First-principles data

## EuCN2 (I4/mcm)
r2SCAN+rVV10 results
calculated energy gap: 0.00 eV

## HgGa2GeP4 (I-4)
DFT (r2SCAN) results
volume: 21.3 Å³ per atom

## LaNiGeH (Cc)
DFT (PBE) results
density: 6.84 g/cc
ΔE vs. competing phases: 27 meV atom⁻¹
cohesive energy of the solid: 4.39 eV atom⁻¹
DOS(EF): 0.74 per eV per atom

## cubic ZrO2
r2SCAN+rVV10 results
volume: 10.9 Å³ per atom
measured: volume = 11.34 Å³/atom (diffraction)

## Mn3Cu3BAs2 (No. 189)
DFT (r2SCAN) results
volume: 13.3 Å³ per atom

## MgTiS2 (No. 166)
DFT (r2SCAN) results
calculated energy gap: 0.14 eV

## full-Heusler LuCo2Sn
DFT (r2SCAN) results
maximum local magnetic moment: 1.39 Bohr magnetons
saturation magnetisation μ_0M_s: 0.00 T
magnitude of the spin polarisation P at the Fermi energy: 0.0 %
energy gain of the FM state over the most stable alternative spin configuration: -92 meV per magnetic atom

## Cs2AuSbCl6 (No. 139)
DFT (r2SCAN) results
formation energy per atom: -1.39 eV atom⁻¹

## PbTiB2O6 (No. 31)
DFT (PBE) results
total magnetic moment per atom: 0.00 Bohr magnetons per atom

## Li2SiS3 (No. 36)
r2SCAN+rVV10 results
formation energy per atom: -1.21 eV atom⁻¹

## thortveitite-type Mn2P2O7, double counting: following, kelvin: 600
PBEsol+DMFT at 600 K results
magnetic-ion character at the poorer band edge in DMFT, set to 0 if gapless or if a wide band determines the gap: 0.0 %
site-averaged persistent magnetic moment μ_Mn in DMFT: 4.9 Bohr magnetons

## Na3SrMnO5 (No. 1)
DFT (r2SCAN) results
volume: 12.9 Å³ per atom

## RbIF6 (No. 166)
DFT (PBE) results
volume: 20.9 Å³ per atom

## Ra2VSi2O7Br (No. 100)
r2SCAN+U results
G-modulus: 54 GPa
Young's modulus E: 137 GPa

## Na2CrN2 (No. 72)
DFT (r2SCAN) results
maximum local magnetic moment: 1.12 Bohr magnetons
saturation magnetisation μ_0M_s: 0.00 T
energy gain of the FM state over the most stable alternative spin configuration: -116 meV per magnetic atom

## LiLuSe2 (No. 141)
hybrid DFT (HSE06) results
calculated minimum direct band gap: 2.46 eV
density: 6.33 g/cc
ΔE vs. competing phases: 23 meV atom⁻¹

## HgPtF6 (No. 148)
r2SCAN with spin-orbit coupling results
r²SCAN spin-splitting energy ΔE at the VBM: 0.000 meV
Rashba parameter at the VBM (r2SCAN): 0.00 eV Å
r2SCAN spin splitting at the conduction band minimum: 0.000 meV
Rashba parameter at the conduction band minimum (r2SCAN): 0.00 eV Å
valence-band-edge valley splitting calculated with r²SCAN: 0.000 meV

## Pd4Pt8Te5 (I4/mmm)
DFT (r2SCAN) results
volume: 19.1 Å³ per atom

## FeSbF8 (No. 67)
DFT (PBE) results
total magnetic moment per atom: 0.00 Bohr magnetons per atom

## Sc3Al (No. 194)
DFT (PBE) results
maximum local magnetic moment: 0.20 Bohr magnetons
saturation magnetisation μ_0M_s: 0.12 T
magnitude of the spin polarisation P at the Fermi energy: 21 %
energy gain of the FM state over the most stable alternative spin configuration: 3 meV per magnetic atom

## AgAlP2Se6 (P-31c), gap: G0W0, wavelength: 475, thickness: 500
G0W0 from r2SCAN results
calculated target G0W0 bandgap for the scissors-shifted spectrum: 2.25 eV
measured: AgAlP2Se6 (monoclinic): band gap = 2.42 eV

## HgPt2I6 (No. 1)
DFT (r2SCAN) results
formation energy per atom: -0.23 eV atom⁻¹

## Ca3PBr3 (No. 221)
DFT (r2SCAN) results
r2SCAN-calculated ε_inf: 4.49

## KPbCl5 (R32)
hybrid DFT (HSE06) results
calculated energy gap: 2.71 eV